First-principles data

formula & space group & case & measured & functional & remark & result \\
\hline
triclinic Ru2W & P-1 & - & - & DFT-HSE06 & - & Debye temperature from elastic constants 415.3 K \\
trigonal AlGa4BAs6 & P3m1 & - & - & DFT-r2SCAN & doubtful: the gap is so narrow that the bands may be inverted & effective mass of electrons 0.09 m_e \\
BaSnF4 & Amm2 & - & - & DFT-HSE06 & - & effective mass of electrons 0.57 m_e \\
orthorhombic Ag4Pt3Pd2 & Fmm2 & - & - & MACE-MPA-0 (machine-learned potential) & - & transverse sound velocity v_t of the polycrystalline aggregate 1.775 km/s; Debye temperature from elastic constants 233.9 K \\
hexagonal CuSrP & P63/mmc & - & - & HSEsol & - & min. optical phonon freq. at Γ (imag. as negative) 101.3 cm-1 \\
monoclinic Tl2AgKO2 & Cm & - & - & DFT-HSE06 & - & calculated smallest direct gap 1.514 eV; reciprocal of the direction-averaged inverse hole effective mass 0.865 m_e \\
Co3Si & Pm-3m & - & - & MACE-MPA-0 (machine-learned potential) & - & atomic volume 10 Å³ per atom \\
orthorhombic CoW2Mo & Ama2 & - & - & DFT-r2SCAN & - & atomic volume 15 Å³ per atom \\
Cs3RbAu2Bi2 & Pm & - & - & DFT-r2SCAN & doubtful & average ε_∞ 7.157; direction-averaged n(0) 2.675 \\
orthorhombic ordered Cs0.8K0.2Cl0.2I0.8 & Immm & - & - & DFT-HSE06 & doubtful: the cell and its end members may not have kept one structure & E_mix (ref. Cs5ClI4 and K5ClI4, both Immm) 6.206 meV atom⁻¹ \\
tetragonal ordered In0.75Al0.25P & I-42m & - & In0.75Al0.25P (alloy, P63mc): band gap = 2.05 eV (nanostructure, 300 K, cathodoluminescence) & MVS & - & calculated smallest direct gap 2.290 eV \\
orthorhombic CuPtLa2 & Amm2 & - & - & MS1 & - & electronic density of states near the Fermi level (within about 0.2 eV) 0.891 states/eV per atom; mean carrier speed at the Fermi energy 3.905 10⁵ m/s \\
monoclinic ordered BaSi0.5Ge0.5O3 & P21 & - & - & DFT-PBEsol & without LO-TO splitting & top zone-centre optical mode 984 cm-1 \\
monoclinic NbBaP2O8 & C2/m & +0.75% axial strain in the [100] direction & - & DFT-r2SCAN & doubtful: a missing or small moment may come from starting with too little spin, or none & electronic density of states near the Fermi level (within about 0.4 eV) 0.435 states/eV per atom \\
BiFeO3 & R-3c & - & - & vdW-DF2 & doubtful & ΔE_f -1.4 eV/atom \\
V2TaSi2 & P4/mbm & - & - & MACE-MPA-0 (machine-learned potential) & - & min. optical phonon freq. at Γ (imag. as negative) 98.93 cm-1 \\